Calculated properties

Crystal & Symmetry & Case & Method & Remark & Result & measured \\
\hline
BiTaC₂ & P6₃mc & - & r2SCAN+D3(BJ) & - & mass density 9.002 g/cm^3; average distance from each atom to its closest neighbor 2.116 angstrom; lattice constant a 3.456 angstrom; c-axis lattice parameter 14.76 angstrom; mean distance between the tantalum site and the 4 closest atoms 2.056 angstrom & - \\
SmO & F-43m & at 12 GPa & PW91 & - & density of states within about 0.2 eV of the Fermi energy 3.448 states/eV per atom; mean Fermi velocity ⟨v_F⟩ 0.307 10⁵ m/s; electron spin polarization in an energy window around E_F 99.22 %; maximum site-projected spin moment 5.507 Bohr magnetons & - \\
Ba₄Al₂TaNbO₁₂ & I4/mmm & - & MACE-MPA-0 (machine-learned potential) & - & Voigt–Reuss–Hill shear modulus 94.15 GPa; E_VRH 232.4 GPa; elastic stiffness c11 298.3 GPa; elastic stiffness c12 75.57 GPa; elastic stiffness c13 98.38 GPa; elastic stiffness c33 191.0 GPa & - \\
HfSnSeS₃ & - & atomically thin sheet, +2% uniaxial strain along a shortest lattice vector & DFT (PBEsol) & - & electron affinity 6.20 eV & - \\
Na3HF2 & C2/m & -1.6% uniaxial strain along [100] & rev-vdW-DF2 & doubtful & hole effective mass m_h* harmonically averaged over directions 2.957 mₑ & - \\
hexagonal MgB₂ & - & at 6 GPa & DFT (PBE) & - & density of states within about 0.2 eV of the Fermi energy 0.230 states/eV per atom; mean Fermi velocity ⟨v_F⟩ 8.450 10⁵ m/s; polarization-averaged intraband plasma energy 7.192 eV; ħω_p,ab 7.271 eV; c-axis Drude plasma frequency 7.032 eV; product of resistivity and electron mean free path, averaged over directions 8.812 10⁻¹⁶ Ω m² & MgB2 (P6/mmm): plasma energy = 6.3 eV (roughly, along c, from the spectral weight below 1.7 eV, at room temperature, by ellipsometry and reflectivity, on a single crystal); MgB2 (P6/mmm) at ambient pressure: plasma energy = 6.3 eV (in the basal plane, 295 K, ellipsometry and reflectivity) \\
CoCuAl3 & P3m1 & - & DFT (PBE) & - & (ρλ)_c 24.47 10⁻¹⁶ Ω m² & - \\
antiperovskite Co₃SnC & - & spins ferromagnetic & DFT-LDA & - & density of states within about 0.2 eV of the Fermi energy 0.989 states/eV per atom; electron spin polarization in an energy window around E_F 14.09 %; maximum site-projected spin moment 0.240 Bohr magnetons & - \\